HSE06 gives NaIrSSe (R3m, no. 160) a calculated band gap Eg of 1.27 eV. r²SCAN gives WCu2Ag (P4/mmm, no. 123) (at the lattice parameters of WPd2Ag) a calculated band gap Eg of 0.00 eV. r²SCAN gives BePbS2 (C2/m, no. 12) (remark: doubtful: it relaxed to a cell whose proportions differ from the given one's by over 8%) a calculated band gap Eg of 1.16 eV. HSE06 gives KLiGeF6 (P312) a calculated band gap Eg of 8.86 eV. vdW-DF3-opt2 predicts that Ag2CaPbCl6 (R3, no. 146) has a calculated band gap Eg of 2.79 eV. PBEsol+DMFT gives Sc3TiIn4 (I4/mmm, no. 139) (at the lattice parameters of LuSc3In4) a calculated band gap Eg of 0.00 eV. PBEsol predicts that Ag2CdSiS4 (Pmn21, no. 31) ((010)-plane biaxial strain: +1.6%) has a calculated band gap Eg of 0.99 eV. Experimentally, unstrained Ag2CdSiS4 (Pmn21) has a band gap of 2.56 eV (powder, diffuse reflectance). r2SCAN+D3(BJ) gives NaLuTe2 (P-3m1, no. 164) a calculated band gap Eg of 1.63 eV. HSE06 gives Ba3ZnO4 (Cmmm) a calculated band gap Eg of 2.49 eV. GW (G₀W₀@r2SCAN) gives Ba2Ca4SeS5 (C2/m, no. 12) a calculated band gap Eg of 3.93 eV. DD-r2SCANH gives Ag2ZnSiSSe3 (Cm, no. 8) a calculated band gap Eg of 1.82 eV. r2SCAN+rVV10 gives InGa4P4Sb (R3m) a calculated band gap Eg of 0.00 eV.